DFT results

With GGA-PBEsol, we obtain for monoclinic GePt₂Si (space group Pm) a lattice constant a of 5.666 Å, a lattice constant b of 7.314 Å, a lattice constant c of 6.002 Å and a β of the conventional cell of 90.13 °. With PBE0@PBE, we obtain for rhombohedral F₂HLi (space group R-3m) (biaxially strained by -2% in the ordered crystal's own (0001) plane) a computed widest gap near the Fermi level of 11.27 eV and a computed gap between filled and empty levels of 11.27 eV. Calculations on the (10-10) surface plane of hexagonal C₂SiTa (space group P6₃mc) (13.9 Å thick film) with GGA-PBEsol yield a mean distance to the nearest neighbour of 1.925 Å, a distance between the film's outermost nuclei of 12.86 Å and a shortest distance between two atoms of 1.837 Å. With GGA-PBE, we obtain for a (001) film of HfZrSi2 (about 12 Å thick (on the ordered crystal's own axes), with Ti for the outermost Zr) a density of states within about 0.2 eV of the Fermi level of 0.600 states/eV per atom. With LAK, we obtain for a (001) film of NSc (about 11 Å thick, with aluminum in place of the outermost scandium) a computed smallest direct gap of 0.916 eV. With RPBE, we obtain for the (100) surface plane of tetragonal HfO₆SnSr₂ (space group I4/m) (8.5 Å thick film) (remark: doubtful: it includes the strain energy of another functional's geometry) a surface energy of 1.1 J/m2. Calculations on a Cl-for-Te substitution (site 3 of 4) in monoclinic MoSe₄Te₄W₃ (space group Pm) (1 in every 8 substituted) with PET-OMAD-S (machine-learned potential) (remark: doubtful: it includes the strain energy of another functional's geometry) yield a substitution energy of -0.8 eV. Calculations on orthorhombic LaLiP₂Sn (space group Pmmm) with WC yield a density of states within about 0.4 eV of the Fermi level of 0.309 states/eV per atom. Calculations on a neutral missing Ta atom in cubic Ba₂O₆TaZr (space group Fm-3m) (40-atom simulation cell) with AM05 (remark: doubtful) yield a density of states within about 0.4 eV of the Fermi level of 0.112 states/eV per atom. Calculations on CrB-type SiZr with GGA-PBE yield a volume of 18 Å³/atom. In the lab, SiZr (Cmcm) shows a volume of 17.49 Å³/atom (diffraction). Calculations on rhombohedral CeH₄La (space group R-3m) with GGA-PBEsol yield a formation energy of -0.6 eV/atom. With HSE06@PBE, we obtain for a sheet of trigonal SSeSn (space group P3m1) (2 layers thick) a computed band gap of 1.4 eV. As measured, SSeSn (alloy, P-3m1) has a band gap of 1.59 eV (nanostructure, diffuse reflectance). With PW91, we obtain for the (0001) surface plane of β-N₄Si₃ (7.3 Å thick film) an ionization energy of 5.8 eV. Calculations on a F-for-O substitution in cubic K₂O₆SbTa (space group Fm-3m) (1 in every 24 substituted) with r2SCAN+D3(BJ) yield a substitution energy of 0.7 eV. With r²SCAN, we obtain for a Rb-for-Ca substitution in rorisite (CaClF) (space group P4/nmm) (1 in every 8 substituted) a lattice constant a of 3.953 Å, a lattice constant c of 6.967 Å, a mean distance from the doped site to its 4 nearest neighbours of 2.719 Å and a change in volume per atom of 5.798 %. Calculations on a sheet of monoclinic Ge₂SSe (space group P2₁/m) (2 layers thick) with LDA yield an electron affinity of 3.9 eV.